Computed values

With PET-OMat-S (machine-learned potential), we obtain for EuGa4 (space group I4/mmm, tetragonal) (under biaxial strain of +3% in the (001) plane) a strain energy of 9.341 meV atom⁻¹ and a half-trace of the in-plane stress tensor (compression negative) of 2.226 GPa.

Calculations on hexagonal Gd2O3 (space group P-3m1) with SevenNet-0 (machine-learned potential) yield a mean atomic volume of 14.5 Å^3/atom. In experiments on Gd2O3 (Ia-3), the volume is 15.70 Å³/atom (diffraction).

With DFT (PBE), we obtain for Al2PCl (space group Pmn2_1, orthorhombic) a static relative permittivity of 11.0.

With DFT (PBEsol), we obtain for cubic barium metastannate (space group Pm-3m, cubic) (initial structure: P4mm) (remark: doubtful) a static relative permittivity of 20.8. Experiment gives it a static permittivity of 20 (perovskite, ceramic).